Computed values

monoclinic Ba₂CuO₂(OH)₂ (C2/c, no. 15) by r²SCAN+rVV10 → volume 13.3 Å³/atom
Na3Ag2Cu(CN)6 (C2/m) by r²SCAN → volume 16.8 Å³/atom
rhombohedral K₄BeP₂ (R-3m, no. 166) by r²SCAN+rVV10 → volume 31.6 Å³/atom [experiment: volume = 32.36 Å³/atom (diffraction)]
monoclinic Na(NH₃)NH₂ (Cc, no. 9) by r²SCAN → volume 8.8 Å³/atom
tetragonal ZrTaSi (P4/nmm, no. 129) by PBE → volume 18.3 Å³/atom
Co2B (P6222) by r²SCAN → volume 8.6 Å³/atom [experiment: Co2B (I4/mcm): volume = 8.85 Å³/atom (diffraction)]
ScCrFeB6 (Imm2) by PBE → volume 8.6 Å³/atom
CsFeZrTe3 (Cmcm) by r²SCAN → volume 33.0 Å³/atom
Na2ZnTiO4 (Pc) by r²SCAN → volume 13.7 Å³/atom
cubic Li₂AlB (F-43m, no. 216) by r²SCAN → volume 10.7 Å³/atom
orthorhombic K₃Mo₆O₁₆ (Pmma, no. 51) by r²SCAN → volume 11.9 Å³/atom
orthorhombic SbCl₃ (Pnma, no. 62) by r²SCAN+D4 → volume 29.2 Å³/atom
cubic Rb₂UPoO₆ (Fm-3m, no. 225) by r²SCAN → volume 16.3 Å³/atom
tetragonal HgO (P4₂/ncm, no. 138) by rev-vdW-DF2 → volume 18.6 Å³/atom [experiment: HgO (Imm2): volume = 16.13 Å³/atom (diffraction)]
VTcF6 (R-3) by HSE06+D3 → volume 13.4 Å³/atom
monoclinic GeAsH₃Br₄ (P2₁, no. 4) by r²SCAN+D4 → volume 26.1 Å³/atom
RbCoO2 (Cmce) by r²SCAN+rVV10 → volume 16.7 Å³/atom
hexagonal YbAuBi (P6₃mc, no. 186) by r²SCAN+rVV10 → volume 25.3 Å³/atom [experiment: YbAuBi (F-43m): volume = 26.74 Å³/atom (diffraction)]
orthorhombic NdTeCl (Pnma, no. 62) by PBE → volume 27.5 Å³/atom
orthorhombic LaZn₄ (Cmcm, no. 63) by PBE → volume 19.9 Å³/atom [experiment: volume = 20.01 Å³/atom (296 K, diffraction)]
KCo2Sn2 (I4/mmm) by r²SCAN → volume 22.2 Å³/atom
hexagonal Sr₂Cu₃Au (P6/mmm, no. 191) by r²SCAN → volume 22.9 Å³/atom
orthorhombic WRu₂B (Cmcm, no. 63) by r²SCAN → volume 12.1 Å³/atom
rhombohedral KCoCl₃ (R-3c, no. 167) by r²SCAN+U → volume 23.1 Å³/atom
hexagonal LaAuZn (P6₃/mmc, no. 194) by r²SCAN → volume 23.3 Å³/atom
CuTi2O5 (C2/m) by r²SCAN → volume 11.2 Å³/atom
tetragonal LaNiP (I4₁md, no. 109) by PBE → volume 19.2 Å³/atom
B2 YIn by r²SCAN → volume 26.5 Å³/atom [experiment: volume = 27.65 Å³/atom (diffraction)]
trigonal Co₂TeO₆ (P-31m, no. 162) by r²SCAN+U → volume 11.6 Å³/atom
rhombohedral Ta₄W₂C₃N₃ (R-3m, no. 166) by r²SCAN → volume 10.7 Å³/atom
orthorhombic AgBiHf₂O₆ (Pmc2₁, no. 26) by r²SCAN → volume 13.1 Å³/atom
Na2MnSnSe4 (I-4) by r²SCAN → volume 29.2 Å³/atom